Q: What does HSE06 give for CdCN$_{2}$ (cadmium carbodiimide) in I-42d?
A: The calculated direct band gap is 4.11 eV and the calculated energy gap including spin-orbit interaction is 3.78 eV.

Task: estimate the HSE06 result for ordered Sn$_{0.5}$Ge$_{0.5}$O$_{2}$ in Pbcn.
Answer: calculated direct band gap 3.55 eV and calculated energy gap including spin-orbit interaction 3.52 eV

Task: estimate the HSE06 result for InGaN2 in I-42d.
Answer: calculated direct band gap 1.53 eV and calculated energy gap including spin-orbit interaction 1.53 eV
Experiment gives In0.5Ga0.5N (alloy, wurtzite, P63mc) a band gap of 1.75 eV (film, 295 K, optical absorption).

Task: estimate the HSE06 result for MgCdZn2Se4 in I-4.
Answer: calculated direct band gap 2.47 eV and calculated energy gap including spin-orbit interaction 2.33 eV

Q: What does HSE06 give for SrCuO2 in Cmcm?
A: The calculated direct band gap is 3.48 eV.
Experiment gives SrCuO2 (Cmcm) an optical gap of 1.42 eV (roughly, for light polarised along the Cu–O chains, at 300 K, by optical absorption and photoreflectance, on a single crystal).

Q: What does HSE06 give for Cu$_{2}$Al$_{2}$Si$_{5}$Se$_{10}$ in C2?
A: The calculated direct band gap is 2.12 eV and the calculated energy gap including spin-orbit interaction is 2.05 eV.

Q: What does HSE06 give for Rb$_{3}$Rh$_{2}$I$_{9}$ in R-3c?
A: The calculated direct band gap is 1.92 eV and the calculated energy gap including spin-orbit interaction is 1.72 eV.

Q: What does HSE06 give for ZnBe$_{3}$Se$_{4}$ in Pmn2$_{1}$?
A: The calculated direct band gap is 3.99 eV.

Q: What does HSE06 give for ordered Cd$_{0.5}$Zn$_{0.5}$O in Pna2$_{1}$?
A: The calculated direct band gap is 1.62 eV, the D$_{calc}$ is 6.25 g/cm^3 and the formation energy with respect to competing phases is 13 meV atom⁻¹.

Q: What does HSE06 give for In$_{2}$Se$_{5}$ in P2$_{1}$/m?
A: The calculated direct band gap is 1.98 eV.

Q: What does HSE06 give for LiSiB$_{6}$ in Imma?
A: The calculated direct band gap is 2.75 eV.

Task: estimate the HSE06 result for AcWN$_{3}$ in P4$_{1}$ (no spin).
Answer: calculated direct band gap 2.30 eV and D$_{calc}$ 11.21 g/cm^3

Task: estimate the HSE06 result for BaLa2Se4 in I-42d.
Answer: calculated direct band gap 2.60 eV and calculated energy gap including spin-orbit interaction 2.43 eV

Q: What does HSE06 give for ordered Mg$_{0.5}$Zn$_{0.5}$SiN$_{2}$ in Pc?
A: The calculated direct band gap is 5.50 eV.

Task: estimate the optB88-vdW result for BaMgBiI in P-3m1.
Answer: calculated direct band gap 1.20 eV and calculated energy gap including spin-orbit interaction 0.67 eV

Task: estimate the HSE06 result for BaSr$_{2}$GeI$_{2}$ in C2/m.
Answer: calculated direct band gap 1.00 eV

Q: What does HSE06+D3 give for TlIn$_{3}$O$_{3}$(OH)$_{5}$F in Cm?
A: The calculated direct band gap is 2.91 eV, the calculated energy gap including spin-orbit interaction is 2.89 eV, the D$_{calc}$ is 6.39 g/cm^3 and the formation energy with respect to competing phases is 9 meV atom⁻¹.

Task: estimate the HSE06 result for Ca$_{2}$Ag$_{3}$AuZr$_{2}$O$_{8}$ in P2.
Answer: calculated direct band gap 3.65 eV and calculated energy gap including spin-orbit interaction 3.47 eV

Task: estimate the HSE06 result for K2SrTh4Mg6P6N4S in I4/mmm.
Answer: calculated direct band gap 1.25 eV

Task: estimate the HSE06 result for Li$_{8}$Cd$_{4}$InSn$_{2}$SbTe$_{16}$ in Pm.
Answer: calculated direct band gap 1.02 eV

Q: What does HSE06 give for GeOsS in P212121?
A: The calculated direct band gap is 1.60 eV and the calculated energy gap including spin-orbit interaction is 1.14 eV.

Task: estimate the HSE06 result for Ca$_{4}$HfO$_{6}$ in R-3c.
Answer: calculated direct band gap 5.47 eV

Task: estimate the r2SCAN result for NiGa$_{2}$Se$_{4}$ in P-3m1.
Answer: calculated direct band gap 1.04 eV

Q: What does r2SCANh give for ordered LiBa$_{0.5}$Sr$_{0.5}$Sb in P-3m1?
A: The calculated direct band gap is 1.77 eV, the calculated energy gap including spin-orbit interaction is 1.26 eV, the D$_{calc}$ is 4.45 g/cm^3 and the formation energy with respect to competing phases is 2 meV atom⁻¹.

Task: estimate the HSE06 result for Sr$_{3}$AsI$_{3}$ in I4$_{1}$32.
Answer: calculated direct band gap 2.63 eV

Q: What does HSE06 give for GeSi4H2 in Cmcm?
A: The calculated direct band gap is 1.51 eV and the calculated energy gap including spin-orbit interaction is 1.51 eV.

Q: What does HSE06 give for BeSiSb$_{2}$ in I-42d?
A: The calculated direct band gap is 1.34 eV, the calculated energy gap including spin-orbit interaction is 0.73 eV, the D$_{calc}$ is 4.79 g/cm^3 and the formation energy with respect to competing phases is 31 meV atom⁻¹.

Q: What does HSE06 give for BaDyCuTe$_{3}$ in Cmcm (remark: 4f levels left out)?
A: The calculated direct band gap is 1.44 eV and the calculated energy gap including spin-orbit interaction is 0.91 eV.

Task: estimate the HSE06 result for CaCdO$_{2}$ in Fd-3m.
Answer: calculated direct band gap 4.00 eV and calculated energy gap including spin-orbit interaction 3.47 eV
Experiment gives Cd0.5Ca0.5O (alloy, Fm-3m) an optical gap of 2.83 eV.

Task: estimate the HSE06 result for NaMgZnAlTe$_{4}$ in Pc.
Answer: calculated direct band gap 2.68 eV and calculated energy gap including spin-orbit interaction 2.41 eV

Q: What does HSE06 give for HgCdTeSe in I212121?
A: The calculated direct band gap is 0.64 eV and the calculated energy gap including spin-orbit interaction is 0.43 eV.

Task: estimate the HSE06 result for ordered CoAs$_{0.5}$P$_{1.5}$ in P2$_{1}$.
Answer: calculated direct band gap 0.78 eV and calculated energy gap including spin-orbit interaction 0.75 eV